## SrCaTi2N4 in P4mm
r2SCAN results
formation enthalpy: -1.62 eV atom⁻¹

## BaPtSn in P-6m2
HSE06 results
remark: without LO-TO splitting
highest optical phonon frequency at Γ: 166 cm-1

## HfGa7 in Fm-3m
HSE06 results
lowest q = 0 optical phonon frequency ν_opt (minus sign if imaginary): -30.78 cm-1

## Sc2Te2Se in Cc, +1.5% shear strain between [010] and [001]
HSE06 results
calculated band gap Eg: 1.20 eV

## CsBrF6 in R-3m, +2.25% biaxial strain in the (11-20) plane
HISS+SOC results
calculated band gap Eg: 5.66 eV

## Co2Ni4Pt3 in C2/m
PET-OMat-S (machine-learned potential) results
polycrystalline shear modulus in the Voigt-Reuss-Hill approximation: 98.53 GPa
Young's modulus (Voigt–Reuss–Hill average): 256.0 GPa
highest Γ-point phonon frequency of the simulation cell: 277.0 cm-1
energy of mixing ΔE_mix (reference states: Ni2Pt and Co2Pt, both in space group P-3m1): -6.244 meV per atom
VRH Poisson's ratio: 0.299
longitudinal sound velocity vl (polycrystalline): 5.031 km/s

## LiIrO2 in P-3m1
LDA results
formation enthalpy: -1.21 eV atom⁻¹

## GaAlSeS in P3m1
r2SCAN+rVV10 results
average volume per atom: 23.2 Å³/atom

## Cs2SrMgBi2 in P-4m2
r2SCAN results
formation enthalpy: -0.75 eV atom⁻¹

## Sr4SbTe2Cl in I4/mmm, -2.4% biaxial strain in the (100) plane
HSE06 results
calculated band gap Eg: 1.57 eV

## Al5P2Sb3 in I-4m2
HSEsol results
calculated band gap Eg: 1.26 eV

## TaNiCuZn in F-43m
r2SCAN results
ρ: 11.65 g cm⁻³
mean nearest-neighbor separation: 2.574 Å
lattice parameter a: 5.945 Å
average Ta-site bond length (8 nearest neighbors): 2.574 Å

## TiPt2 in Immm
PET-MAD-S 1.6 (machine-learned potential) results
bulk modulus K: 191 GPa

## SnGe3Si6 in Imm2, -1.5% biaxial strain in the (100) plane
PBEsol results
remark: without LO-TO splitting
highest optical phonon frequency at Γ: 485 cm-1

## LaSeF in P63mc
PBEsol results
average volume per atom: 23.9 Å³/atom

## ZnCd2S2Se in P1
PET-OMAD-S (machine-learned potential) results
remark: without LO-TO splitting
highest optical phonon frequency at Γ: 310 cm-1

## CdZn2HgSTe3 in Amm2
HSE06 results
harmonic mean of the directional hole effective masses: 0.202 m0
energy of mixing ΔE_mix (reference states: CdHg3STe3 and CdZn3STe3, both in space group Amm2): 8.329 meV per atom

## W3NbGeSi7 in P4mm
PBEsol results
resistivity ρ at 300 K: 19.9 μΩ·cm

## GaB4P5 in R3m
r2SCAN results
remark: without LO-TO splitting
highest optical phonon frequency at Γ: 791 cm-1

## hexagonal MgB2
HSE06 results
remark: doubtful: it includes the strain energy of another functional's geometry
formation enthalpy: -0.12 eV atom⁻¹
observed: formation enthalpy -51.5 kJ/mol (calorimetry)

## Cs2RuCl6 in Fm-3m
r2SCAN results
remark: doubtful: the run may have ended in a false, metastable or unconverged electronic or spin state
highest Γ-point phonon frequency of the simulation cell: 358.7 cm-1

## Sc2S2Te in Immm, +4.5% biaxial strain in the (100) plane, other dimensions held
r2SCAN results
lowest q = 0 optical phonon frequency ν_opt (minus sign if imaginary): 56.70 cm-1
mean clamped-ion dielectric constant: 8.165
isotropically averaged refractive index n(λ → ∞): 2.857

## wurtzite BP in P63mc, +0.8% uniaxial strain along [11-20]
r2SCAN results
average volume per atom: 11.7 Å³/atom
observed: unstrained BP (F-43m): volume 11.77 Å³/atom (diffraction)

## Ta2GaC MAX phase, +2.4% uniaxial strain along [1-100]
MACE-MPA-0 (machine-learned potential) results
lowest q = 0 optical phonon frequency ν_opt (minus sign if imaginary): 59.99 cm-1

## stannite Cu2HgSiTe4 in I-42m, -0.8% uniaxial strain along [100]
PBE0+SOC results
average volume per atom: 28.0 Å³/atom

## Si3C in C2/m, +0.75% biaxial strain in the (001) plane
Tersoff (force field) results
average volume per atom: 14.6 Å³/atom

## CaPtAs2O8 in C2/m
optB86b-vdW results
average volume per atom: 13.0 Å³/atom

## La2AuZnAg2 in Cm
HSE03 results
calculated band gap Eg: 0.00 eV

## Ti2PdPtGe2 in P-4m2
rev-vdW-DF2 results
energy of mixing ΔE_mix (reference states: TiPtGe and TiPdGe, both in space group F-43m): 1.168 meV per atom

## In2Al3As4Sb in Cm
r2SCAN results
average electron effective mass: 0.09 m0

## YScIrNi in F-43m
r2SCAN results
resistivity ρ at 300 K: 8.3 μΩ·cm

## Ti2MoAl in Ama2
PBEsol results
formation enthalpy: -0.25 eV atom⁻¹